## Rh2I5Br (Cm)
HSE06 results
average electron effective mass: 0.81 m_0

## Cu9In2Ge (P4/mmm), +1% biaxial strain in the (110) plane
r2SCAN results
volume: 13.5 Å^3/atom

## SrPdIn (P-62m)
HSE06 results
calculated bandgap energy: 0.00 eV

## SnSe2 (R-3m), +3% uniaxial strain along [11-20]
vdW-DF-cx results
density of states within about 0.2 eV of the Fermi energy: 0.168 states/eV per atom
mean Fermi speed: 2.589 10⁵ m/s
energy relative to the unstrained structure: 5.952 meV per atom
σ_uniaxial (tensile > 0): 2.256 GPa

## C10H4F3NO2S (P21/c), at 6 GPa
r2SCAN+D3(BJ) results
remark: doubtful
orientationally averaged effective hole mass (harmonic average): 4.097 m_0

## MnAu2Al (Pmmm)
PBEsol results
compression modulus: 142 GPa

## La6C2SnSb (Fm-3m)
HSE06 results
volume: 28.1 Å^3/atom

## InScGe2O7 (C2/m)
HSE06 results
calculated minimum direct energy gap: 4.782 eV
50th-percentile optical transition energy: 10.72 eV

## Ti6RuTeSe (P-6)
MS-B86bl results
density of states within about 0.4 eV of the Fermi energy: 0.895 states/eV per atom

## MgHgZn2TeSe3 (Cm), -1.5% biaxial strain in the (001) plane
HSE06 results
average electron effective mass: 0.13 m_0

## Mg7S3Te4 (R3m)
SevenNet-0 (machine-learned potential) results
E_f: -1.07 eV per atom

## MnTiH6 (R-3m)
r2SCAN results
D_calc: 3.620 g/cc
average nearest-neighbor distance: 1.705 Å
lattice parameter a: 3.710 Å
unit-cell parameter c: 12.56 Å
average of the 2 shortest interatomic distances from the H site: 1.697 Å

## ZrSn5N8 (R-3m)
r2SCAN results
average electron effective mass: 0.14 m_0

## Mg2GeO4 (Cmc21)
r2SCAN results
orientationally averaged effective hole mass (harmonic average): 1.748 m_0

## SiGe5N8 (Pm), +3.6% shear strain between [001] and [010]
LDA results
average electron effective mass: 0.31 m_0

## CdHfF6 (P4/mmm), -0.75% biaxial strain in the (001) plane
PBEsol results
index of refraction at 193 nm: 1.658
extinction coefficient κ (λ = 193 nm): 0.202

## W4Ta3ReSn4 (Amm2), on the lattice of W4ReMo3Sn4
r2SCAN+rVV10 results
density of states within about 0.4 eV of the Fermi energy: 0.500 states/eV per atom

## Co2HfZr2S8 (C2/m)
r2SCAN results
remark: doubtful: a missing or small moment may come from starting with too little spin, or none
calculated bandgap energy: 0.00 eV

## La3NbO7 (Pnma), -2.4% biaxial strain in the (100) plane
r2SCAN results
volume: 14.7 Å^3/atom
lab value: unstrained La3NbO7 (Pnma): volume = 14.94 Å³/atom (diffraction)

## SnPdTe3Se (P3m1)
HSE12s results
calculated bandgap energy: 0.00 eV

## Be3Cd3SeTe5 (P3m1), on the lattice of Be3Zn3SeTe5
PBEsol results
average nearest-neighbor distance: 2.414 Å
average of the 4 shortest interatomic distances from the Cd site: 2.626 Å

## Sn5C4Si (Cm)
SevenNet-0 (machine-learned potential) results
softest optical mode frequency at q = 0 (negative if unstable): 45.52 cm-1

## ZrTe3 (P4/nmm)
MACE-MPA-0 (machine-learned potential) results
volume: 30.3 Å^3/atom
lab value: ZrTe3 (P21/m): volume = 28.95 Å³/atom (293 K, diffraction)

## FePt2Zn (P4/mmm), +1.2% biaxial strain in the (001) plane
LDA results
volume: 13.4 Å^3/atom

## ZrSc3N4 (Pm-3m)
PET-MAD-S 1.6 (machine-learned potential) results
remark: without LO-TO splitting
highest phonon wavenumber at q = 0 (without LO–TO splitting): 502 cm-1

## V6CrMn (Cmmm)
PET-OMat-S (machine-learned potential) results
compression modulus: 195 GPa

## In4Ga2AlAs7 (C2)
HSE06 results
lattice parameter a: 13.25 Å
b-axis lattice constant: 5.917 Å
unit-cell parameter c: 9.332 Å
D_calc: 5.271 g/cc
average nearest-neighbor distance: 2.515 Å
conventional unit cell angle β: 97.99 °

## Y2Cu2S5 (P42/m)
PBEsol results
density of states within about 0.4 eV of the Fermi energy: 0.301 states/eV per atom
C11: 109.4 GPa
C12: 67.31 GPa
C13: 57.77 GPa
C33: 165.3 GPa
C44: -9.31 GPa

## WCr2PtC (P4/mmm), -0.5% biaxial strain in the (001) plane
r2SCAN+rVV10 results
density of states within about 0.4 eV of the Fermi energy: 0.667 states/eV per atom
highest spin moment of any atom: 1.787 μ_B
energy relative to the unstrained structure: 1.086 meV per atom
direction-averaged in-plane stress σip (positive for tension): -2.826 GPa

## Ba3SrPo4 (Pm-3m)
PBEsol results
E_f: -1.53 eV per atom

## In5Te6 (C2/m)
PBEsol results
lattice parameter a: 7.369 Å
b-axis lattice constant: 12.80 Å
unit-cell parameter c: 7.421 Å
D_calc: 6.760 g/cc
average nearest-neighbor distance: 2.987 Å
conventional unit cell angle β: 109.9 °

## Ba2Pt3CuSn4 (P-4m2), at 1 GPa
r2SCAN+SOC results
density of states within about 0.2 eV of the Fermi energy: 0.470 states/eV per atom